{"formula": "LiCuPb", "sg": "P63/mmc", "case": "(11-20) surface, 7.0 Å film", "xc": "DFT (r2SCAN)", "electron work function [eV]": 4.13}
{"formula": "NbMn", "sg": "R-3m", "case": "(10-10) surface, 6.0 Å film", "xc": "revPBE", "remark": "doubtful", "electron work function [eV]": 3.87}
{"formula": "Ca2N(11-20) slab", "sg": "No. 166", "case": "9.0 Å thick layer", "xc": "DFT-PBE", "electron work function [eV]": 2.35, "experiment": "Ca2N (R-3m): work function 2.6 eV (photoemission)"}
{"formula": "AuAg(11-20) slab", "sg": "No. 166", "case": "7.2 Å thick layer", "xc": "vdW-DF", "electron work function [eV]": 4.62}
{"formula": "Sc2Pt3Si2", "case": "(010)-oriented film, slab thickness of about 13 Å", "xc": "DFT-PBEsol", "electron work function [eV]": 3.71}
{"formula": "Ta3Cu(111) slab", "sg": "No. 221", "case": "9.3 Å thick layer", "xc": "DFT-PBEsol", "electron work function [eV]": 4.73}
{"formula": "Li2AgSn", "sg": "Fm-3m", "case": "(110) surface, 6.7 Å film", "xc": "DFT-PBE", "electron work function [eV]": 3.85}
{"formula": "phi-AgIn2", "sg": "I4/mcm", "case": "(101) surface, 6.6 Å film", "xc": "DFT-PBE", "electron work function [eV]": 3.97}
{"formula": "CdO(110) slab", "sg": "No. 225", "case": "6.7 Å thick layer", "xc": "PBE+D3", "electron work function [eV]": 4.92}
{"formula": "γ-P3N5(100) slab", "sg": "No. 44", "case": "5.2 Å thick layer", "xc": "DFT (r2SCAN)", "electron work function [eV]": 6.36}
{"formula": "In2GaAl3As6(100) slab", "sg": "No. 12", "case": "20.4 Å thick layer", "xc": "DFT (LDA)", "electron work function [eV]": 4.68}
{"formula": "ordered Hf0.25Ti0.75(110) slab", "sg": "No. 47", "case": "7.3 Å thick layer", "xc": "DFT-PBE", "electron work function [eV]": 4.51}
{"formula": "CaB6", "sg": "Pm-3m", "case": "(110) surface, 14.7 Å film", "xc": "DFT-PBE", "electron work function [eV]": 5.07, "experiment": "CaB6 (Pm-3m): work function 2.86 eV (Richardson constant 2.6 A/cm2K2)"}
{"formula": "LaBi", "case": "(001) film, about 10 Å thick", "xc": "hybrid DFT (HSE06)", "remark": "doubtful: this k-mesh is coarse for a metal", "electron work function [eV]": 3.66}
{"formula": "CrTiHfN3(010) slab", "sg": "No. 44", "case": "8.6 Å thick layer", "xc": "vdW-DF-cx", "electron work function [eV]": 3.21}
{"formula": "ordered W0.5Mo1.5N(010) slab", "sg": "No. 44", "case": "4.2 Å thick layer", "xc": "DFT-PBE", "electron work function [eV]": 3.81}
{"formula": "TiGeSi(110) slab", "sg": "No. 22", "case": "4.3 Å thick layer", "xc": "DFT-PBE", "electron work function [eV]": 3.81}
{"formula": "L11 NiCu(10-10) slab", "sg": "No. 166", "case": "5.0 Å thick layer", "xc": "AM05", "electron work function [eV]": 4.60}
{"formula": "D023 HfAl3(100) slab", "sg": "No. 139", "case": "8.0 Å thick layer", "xc": "r2SCAN+rVV10", "electron work function [eV]": 4.39}
{"formula": "LuScNi2Sb2(11-20) slab", "sg": "No. 160", "case": "6.5 Å thick layer", "xc": "DFT-PBE", "electron work function [eV]": 3.82}
{"formula": "TiAl3", "case": "(100)-oriented film, approximately 10 Å thick, with Ag on the outermost Al sites", "xc": "RPBE", "electron work function [eV]": 3.90}
{"formula": "TaVN2", "sg": "Imm2", "case": "(100) surface, 5.7 Å film", "xc": "DFT-PBEsol", "electron work function [eV]": 4.28}
{"formula": "face-centered cubic Co(110) slab", "case": "5.0 Å thick layer", "xc": "DFT-PBE", "electron work function [eV]": 4.42, "experiment": "Co (fcc, Fm-3m): work function 5 eV"}
{"formula": "gamma-TiCu(110) slab", "case": "8.8 Å thick layer", "xc": "DFT (LDA)", "electron work function [eV]": 4.54}